First-principles data

NaPu2Br6 (space group R3) by HSE06 -> theoretical direct band gap 0.93 eV
AlSbO4 (space group Pnc2, orthorhombic) by r²SCAN -> theoretical direct band gap 2.94 eV, theoretical Eg^SOC 2.87 eV
Li4AlTcO6 (space group C2, monoclinic) by HSE06 -> theoretical direct band gap 1.34 eV
C9H11NOS (space group P-1) by HSE06 -> theoretical direct band gap 3.99 eV, theoretical Eg^SOC 3.94 eV
Li5BiSi2O8 (space group C2, monoclinic) by HSE06 -> theoretical direct band gap 3.97 eV, theoretical Eg^SOC 3.21 eV, theoretical spin-orbit-corrected direct band-gap energy 3.43 eV
La2BiCuSe5 (space group Cmc21, orthorhombic) by HSE06 -> theoretical direct band gap 1.20 eV, theoretical Eg^SOC 0.52 eV, theoretical spin-orbit-corrected direct band-gap energy 0.55 eV
Cs(C2HO4)(C2H2O4)·2H2O (space group P-1, triclinic) by HSE06 -> theoretical direct band gap 4.87 eV, theoretical Eg^SOC 4.87 eV
La2ZnNiO6 (space group C2/m, monoclinic) by HSE06 -> theoretical direct band gap 2.60 eV, theoretical Eg^SOC 2.06 eV
LaFeO4 (space group I41/amd, tetragonal) by HSE06 -> theoretical direct band gap 2.04 eV
CsSrHF2 (space group P4/mmm, tetragonal) by HSE06 -> theoretical direct band gap 5.23 eV, theoretical Eg^SOC 5.03 eV
Rb2AgPS4 (space group P-1, triclinic) by HSE06 -> theoretical direct band gap 3.52 eV, theoretical Eg^SOC 3.44 eV; vs lab value: band gap 2.6 eV (298 K, diffuse reflectance)
BiCdO3 (space group R3) by HSE06 -> theoretical direct band gap 2.37 eV, theoretical Eg^SOC 1.76 eV, theoretical spin-orbit-corrected direct band-gap energy 2.33 eV
NaCu2(SeO4)2(OH)2 (space group C2/m, monoclinic) by HSE06 -> theoretical direct band gap 2.17 eV
K2AgCdBr5 (space group Cmc21, orthorhombic) by HSE06 -> theoretical direct band gap 3.42 eV, theoretical Eg^SOC 3.40 eV
ordered Mg0.5Cd0.5Se (space group Pc, monoclinic) by HSE06 -> theoretical direct band gap 2.21 eV, theoretical Eg^SOC 2.12 eV
PuO2(O2)·4H2O (space group C2/c) by HSE06 -> theoretical direct band gap 2.87 eV